Calculated properties

compound, symmetry, case, measured, method, atomic volume [A^3/atom]
ScCoBC, Pmm2, superlattice with a 3 + 3 repeat, -, HISS, 11
V₆PdPt, Pm3̄, superlattice with a 1 + 1 repeat, -, PET-OMAD-S (machine-learned potential), 13
Fe2Pd3Au, Cmmm, -, -, PET-OMat-S (machine-learned potential), 15
CrB4, Pnnm, -, CrB4 (Immm): volume 7.45 Å³/atom (diffraction), DFT-PBEsol, 7
Na₂SrSeS, P3m1, superlattice with a 3 + 3 repeat, -, hybrid DFT (HSE06), 26
D019 Ti₃Sn, P6₃/mmc, -, -, SevenNet-0 (machine-learned potential), 18
CeS₂, Fm3̄m, -, CeS2 (Pnma): volume 22.42 Å³/atom (diffraction), LAK, 24
Ta₂Nb₂FePt, Cmme, superlattice with a 1 + 1 repeat, -, DFT (r2SCAN), 17
VIr₂, C2/m, -, -, r2SCAN+D3(BJ), 14
BaAuAs, P6₃/mmc, -, -, DFT-PBEsol, 27
PbSnTeSe, Cm, -, -, rev-vdW-DF2, 31
PdPt₂NiGe₂, P3m1, -, -, DFT-PBEsol, 15
CuInSeS, I2₁2₁2₁, superlattice with a 1 + 1 repeat, -, SevenNet-0 (machine-learned potential), 23
Cu₂C₂N₂SeS, Pc, superlattice with a 2 + 2 repeat, -, DFT (r2SCAN), 18
TaNbB₄, P6/mmm, superlattice with a 1 + 1 repeat, -, hybrid DFT (HSE06), 9
Ti₃Nb₃Si₂, Pmm2, superlattice with a 1 + 1 repeat, -, AM05, 16